Calculated properties

BaPbZr2O6 (space group Amm2) was studied in TPSS (remark: doubtful: it includes the strain energy of another functional's geometry), where its formation energy per atom equals -2.96 eV/atom.
AuAg3In4 (space group P3m1) (under uniaxial strain of +0.8% in the [0001] direction) was studied in DFT (PBEsol), where its atomic volume equals 20.3 A^3/atom.
zinc-blende SiGe (space group F-43m) was studied in GFN1-xTB (tight binding) (remark: without LO-TO splitting), where its highest optical phonon frequency at Γ equals 332 1/cm. Experiment gives Si0.5Ge0.5 (diamond-type random alloy, Fd-3m) a highest zone-centre phonon of 490 cm⁻¹ (film, 300 K, Raman scattering).
Within PET-MAD-S 1.6 (machine-learned potential), ZrTiC (space group R3m) is found to have an atomic volume of 15.4 A^3/atom.